First-principles data

| Compound | Symmetry | Case | measured | Theory | Remark | Result |
|---|---|---|---|---|---|---|
| AgCd2BO4 | #121 | on the lattice of AgZn2BO4 | - | HSE06 | - | calculated minimum direct band gap 2.567 eV |
| MgAgCl3 | P-31m | +2.4% biaxial strain in the (11-20) plane, other dimensions held | - | HSE06 | - | calculated minimum direct band gap 4.615 eV |
| zirconium titanium oxide ZrTiO4 | #5 | +3% biaxial strain in the (001) plane, other dimensions held | unstrained ZrTiO4 (alloy, Pbcn): band gap = 3.65 eV (diffuse reflectance at room temperature) | DD-PBE0 | - | calculated minimum direct band gap 5.330 eV |
| magnesium mercury telluride Mg3HgTe4 | #6 | - | - | PBEsol | - | calculated minimum direct band gap 1.097 eV |
| scandium aluminum oxide ScAlO3 | #161 | - | - | LDA (VWN) | - | calculated minimum direct band gap 4.730 eV |
| Cu2ZnSiSSe3 | #8 | - | - | PBE0 | - | calculated minimum direct band gap 2.459 eV; Voigt–Reuss–Hill shear modulus 31.85 GPa; Hill Young's modulus E_H 83.01 GPa; Poisson's ratio (Voigt–Reuss–Hill average) 0.303; longitudinal wave speed c_L in a polycrystal 4.781 km/s; speed of sound (shear waves, polycrystal) 2.541 km/s |
| cesium calcium cadmium selenide Cs2CaCd2Se4 | #12 | -3% biaxial strain in the (010) plane, other dimensions held | - | DD-r²SCANH | - | calculated minimum direct band gap 3.178 eV |
| Cd5S2Te3 | I-4m2 | - | - | HSE06 | - | calculated minimum direct band gap 1.419 eV |
| potassium indium chloride KInCl3 | #146 | +1% biaxial strain in the (0001) plane, other dimensions held | - | evGW0@r²SCAN | - | calculated minimum direct band gap 5.075 eV |
| copper gallium scandium telluride Cu2GaScTe4 | #82 | - | - | WC | - | calculated minimum direct band gap 1.003 eV |
| magnesium lanthanum mercury phosphide Mg2LaHgP3 | #194 | +2.4% uniaxial strain along [11-20], other dimensions held | - | HSE06 | - | calculated minimum direct band gap 0.449 eV; strain energy E_s 6.353 meV/atom; σ (uniaxial, tension positive) 3.463 GPa |
| tin nitride Sn3N4 | #166 | - | Sn3N4 (γ, spinel, Fd-3m): band gap = 1.6 eV (direct, approximate) | r²SCAN0 | - | calculated minimum direct band gap 1.815 eV |
| Ag2TeI4 | #87 | +1.6% biaxial strain in the (100) plane | - | SOGGA11-X | - | calculated minimum direct band gap 4.055 eV |
| InMoO4F | #12 | at 6 GPa | - | DD-RSH-CAM | - | calculated minimum direct band gap 7.173 eV |
| indium oxide InO | #139 | at 8 GPa | - | HSE06 | - | calculated minimum direct band gap 2.208 eV |
| calcium titanium sulfide CaTi2S5 | #5 | - | - | vdW-DF3-opt1 | doubtful: the gap is so narrow that the bands may be crossed or inverted | calculated minimum direct band gap 0.690 eV |
| SrAg2SeTe | P3m1 | - | - | HSE03 | - | calculated minimum direct band gap 1.033 eV |
| calcium zirconium oxide Ca2Zr3O8 | #12 | - | - | r2SCAN | - | calculated minimum direct band gap 4.461 eV |
| lanthanum aluminum oxide LaAlO3 | #148 | - | LaAlO3 (perovskite, R-3c): band gap = 5.6 eV | B3PW91 | - | calculated minimum direct band gap 6.160 eV |
| Al3PSb2 | #119 | - | - | HSE06 | - | calculated minimum direct band gap 1.511 eV |
| indium gallium aluminum phosphide InGaAl3P5 | #160 | - | - | HSE06 | - | calculated minimum direct band gap 2.203 eV |
| VRuTaO6 | P42nm | - | - | LC-ωPBE | doubtful | calculated minimum direct band gap 6.601 eV; largest on-site spin moment 0.935 μ_B |
| beta-GaSe | #194 | - | smallest direct gap = 1.97 eV (powder, diffuse reflectance) | r²SCAN+D4 | - | calculated minimum direct band gap 1.494 eV |
| tetragonal zircon BiVO4 | - | - | - | HSE03 | - | calculated minimum direct band gap 3.487 eV |
| Pb2SnS3 | Immm | - | - | MN15 | - | calculated minimum direct band gap 1.582 eV |
| K4H3F | I4/mmm | - | - | HSE06 | - | calculated minimum direct band gap 4.808 eV |
| rhombohedral WS2 | - | - | smallest direct gap = 2.06 eV (3R, 77 K, A exciton transition energy, exciton binding not added) | r²SCAN+rVV10 | - | calculated minimum direct band gap 1.978 eV |
| ScGaCO | R-3m | on the lattice of ScAlCO | - | mBJ | - | calculated minimum direct band gap 1.863 eV |
| barium strontium telluride BaSrTe2 | #123 | at 1 GPa | - | HSE06 | - | calculated minimum direct band gap 2.333 eV |
| Au2HPS4 | #1 | on the lattice of Ag2HPS4 | - | PBEsol | - | calculated minimum direct band gap 1.249 eV |
| rubidium indium sulfide RbInS2 | #119 | - | - | DSH | - | calculated minimum direct band gap 3.496 eV |
| double perovskite Ba2YSbO6 | - | - | - | B3PW91 | - | calculated minimum direct band gap 5.902 eV |